Calculated properties

DFT-PBEsol run on cubic RuMo (space group #221), (1 1 0)-oriented surface, 6.6 Å thick film (remark: doubtful: it includes the strain energy of another functional's geometry) finished: surface energy per unit area = 2.37 J m-2
DFT (LDA) run on orthorhombic MoTi (space group #65) finished: atomic volume = 15.0 Å3/atom
DFT-PBE run on rhombohedral In2AlScO6 (space group #146) (remark: doubtful: it includes the strain energy of another functional's geometry) finished: E_f = -2.33 eV atom⁻¹
rev-vdW-DF2 run on B1 VC, neutral N interstitial (N_i), 32-atom simulation cell, V-rich chemical potentials (remark: doubtful: it includes the strain energy of another functional's geometry) finished: E_form = 4.56 eV
MACE-MPA-0 (machine-learned potential) run on tetragonal NiPtSi2 (space group #99), neutral vacancy on the Si sublattice (V_Si) (next to 2 Ni, 4 Pt and 4 Si), 32-atom supercell, referenced to the pure elements finished: E_form = 0.91 eV
DFT-PBEsol run on monoclinic Zn4TeSSe2 (space group #6) finished: average distance from S to its 4 nearest neighbors = 2.373 Å, average distance from Te to its 4 nearest neighbors = 2.575 Å
DFT-PBE run on monoclinic AlGaO3 (space group #8), neutral vacancy on the Al sublattice (V_Al) (6-fold site), 30-atom supercell finished: avg. 1NN radial relaxation around the defect (+ outward, − inward) = 0.229 Å, largest atomic shift in the host crystal = 0.407 Å
DFT-r2SCAN run on BaPbHf2O6 (space group P4/mmm) finished: atomic volume = 14.2 Å3/atom
DFT-PBEsol run on cubic PaS2 (space group #225) finished: Γ-point frequency of the computational cell's topmost phonon branch = 309.0 cm⁻¹, maximum atom-resolved spin moment = 0.749 μ_B
DFT-PBE run on Si4H, two-dimensional crystal, chlorine replacing the outermost hydrogen finished: electron affinity (EA) = 4.86 eV
DFT-r2SCAN run on monoclinic Hf3CN2 (space group #10) finished: density of states within about 0.4 eV of the Fermi energy = 0.239 states/eV per atom
DFT-PBE run on rock-salt ZrN, (0 0 1)-oriented surface, 13.8 Å thick film finished: density of states within about 0.2 eV of the Fermi energy = 0.295 states/eV per atom
PET-OMAD-S (machine-learned potential) run on orthorhombic MoWTa2Si8 (space group #35) finished: E_f = -0.50 eV atom⁻¹
PET-OMat-S (machine-learned potential) run on rhombohedral NiCoGe2Si2 (space group #166) finished: E_f = -0.28 eV atom⁻¹
rSCAN run on 1T-HfSe2 (space group P-3m1), sheet, 4 layers finished: electron affinity (EA) = 5.14 eV
DFT-PBEsol run on anatase HfO2 (space group I41/amd), neutral Hf vacancy, 30-atom cell, Hf-rich finished: E_form = 18.43 eV
PET-OMat-S+D3(BJ) (machine-learned potential) run on monoclinic Al6P2As3Sb (space group #8) finished: lowest zone-centre optic mode frequency (negative when imaginary) = 67.57 cm⁻¹
DFT-r2SCAN run on rhombohedral GeSe (remark: doubtful: it relaxed to a cell whose proportions differ from the given one's by over 8%) finished: atomic volume = 23.7 Å3/atom; vs experiment: GeSe (Pnma): volume 22.91 Å³/atom (diffraction)
DFT-PBEsol run on rock-salt SnTe, (0 0 1)-oriented surface, 15.7 Å thick film finished: E_vac − E_VBM = 4.06 eV
DFT-PBE run on rhombohedral In2CdPdLi4 (space group #160), Au substituting for Cd (Au_Cd), 1 of 4 replaced finished: density of states within about 0.4 eV of the Fermi energy = 0.340 states/eV per atom
DFT-PBE run on B2 RuAl (space group Pm-3m), (110) surface, 6.3 Å film finished: density of states within about 0.2 eV of the Fermi energy = 0.908 states/eV per atom
DFT-PBE run on trigonal GeSi3C3Sn (space group #156) finished: lowest zone-centre optic mode frequency (negative when imaginary) = 77.05 cm⁻¹
DFT-PBE run on orthorhombic CoTe2 (space group #58), (0 0 1)-oriented surface, 5.9 Å thick film finished: workfunction = 4.72 eV
DFT-PBEsol run on trigonal TiHfSe4 (space group #164), neutral vacancy on the Hf sublattice (V_Hf), 24-atom supercell, referenced to the pure elements (remark: doubtful: it includes the strain energy of another functional's geometry) finished: E_form = 6.84 eV
PET-OMAD-S (machine-learned potential) run on fcc La (space group #225), substitutional Y impurity (Y_La), 1 of 27 replaced finished: substitution energy E_sub = 0.12 eV
SevenNet-0 (machine-learned potential) run on orthorhombic W2VSi6 (space group #69) finished: Hill-averaged shear modulus G_H = 72.48 GPa, Hill-averaged Young's modulus = 195.8 GPa
revPBE+D3(BJ) run on cubic AgSe (space group #216), (1 1 0)-oriented surface, 6.3 Å thick film finished: workfunction = 5.71 eV
HSEsol run on Cu2ZnGeSe4 (space group I-4), Mn substituting for Cu (site 1 of 2), 10% Mn (remark: doubtful: the moment doesn't fit the electron count, so bands are partly filled on this k-mesh) finished: calculated maximum gap around the Fermi energy = 0.769 eV, calculated E_LUMO − E_HOMO = 0.000 eV, total magnetic moment per cell = 4.75 μ_B, maximum atom-resolved spin moment = 4.115 μ_B; vs experiment: undoped Cu2ZnGeSe4 (I-4): band gap 1.38 eV (powder, diffuse reflectance)
DFT-PBEsol run on CuPdSn8 (space group C222) finished: density of states within about 0.4 eV of the Fermi energy = 0.393 states/eV per atom, enthalpy of mixing ΔH_mix from the Ccce end members CuSn4 and PdSn4 = -2.388 meV/atom
DFT-PBEsol run on tetragonal Ni5CoFeMn (space group #123), neutral Co on the Ni site (Co_Ni) (next to 4 Mn and 8 Ni), 32-atom supercell finished: density of states within about 0.4 eV of the Fermi energy = 0.956 states/eV per atom, spin polarisation near the Fermi level = -14.05 %, total magnetic moment per cell = 41.65 μ_B, maximum atom-resolved spin moment = 2.973 μ_B
DFT-PBEsol run on Ni2CuSn (space group Ama2), (100) surface, 8.5 Å film finished: mean nearest-neighbour distance = 2.520 Å, film thickness t from the outermost nuclear positions = 6.760 Å, shortest interatomic contact = 2.472 Å
PET-OMat-S (machine-learned potential) run on skutterudite CoSb3, neutral vacancy on the Sb sublattice (V_Sb), 32-atom simulation cell, Co-rich chemical potentials finished: E_form = 2.29 eV